First-principles data

Within PET-OMat-S (machine-learned potential), InGaAlP3 (space group P3m1) is found to have a V/N of 22.6 Å³ per atom. Rb4Cd3MnF12 (space group R-3m) was studied in PBE+U, where its magnetic moment equals 0.25 μ_B/atom. In3GaAl2N6 (space group Cm) (-2% uniaxial strain along [100]) was studied in DFT-PBEsol, where its strain energy per atom equals 3.436 meV atom⁻¹ and its uniaxial stress (+ tensile, − compressive) equals -3.995 GPa. Within SevenNet-l3i5 (machine-learned potential), AlAgCu2 (space group P2/m) is found to have a V/N of 14.2 Å³ per atom. Within DFT-PBEsol, CsLaS2 (space group R-3m) (+1% biaxial strain in the (0001) plane) is found to have a (0001) out-of-plane strain of -0.736 %. InTe (space group C2/m) (-4.5% biaxial strain in the (001) plane) was studied in PBE+D3(BJ) (remark: without LO-TO splitting), where its maximum zone-center phonon frequency (no LO-TO splitting) equals 201 cm⁻¹. Within SevenNet-0 (machine-learned potential), PbCrO4 (space group Pnma) is found to have a V/N of 16.2 Å³ per atom. Experimentally, it has a volume of 14.40 Å³/atom (diffraction). Within DFT-PBEsol, Rb4TiPtBr12 (space group P-3m1) (-1.6% biaxial strain in the (0001) plane) is found to have a (0001) out-of-plane strain of 0.521 %. Within DFT-PBEsol, Ga3AlO6 (space group Cm) (+3.6% uniaxial strain along [100]) is found to have a computed electronic band gap of 2.52 eV. Measurements on Al0.5Ga1.5O3 (alloy, monoclinic beta, C2/m) find a band gap of 5.15 eV (film, XPS energy loss onset). Within PET-OMat-S (machine-learned potential), Ni2Bi3 (space group P-3m1) is found to have a Voigt–Reuss–Hill shear modulus of 9.46 GPa, a Young's modulus E in the Hill approximation of 26.99 GPa, an elastic stiffness constant C11 of 81.99 GPa, an elastic stiffness constant C12 of 56.83 GPa, an elastic stiffness constant C13 of 52.27 GPa and an elastic stiffness constant C33 of 69.35 GPa. GeSiO4 (space group C2221) was studied in PET-OMat-S (machine-learned potential), where its V/N equals 15.3 Å³ per atom. Within PBE+D3, PbLa2Cu2O6 (space group I4/mmm) is found to have a computed electronic band gap of 0.00 eV.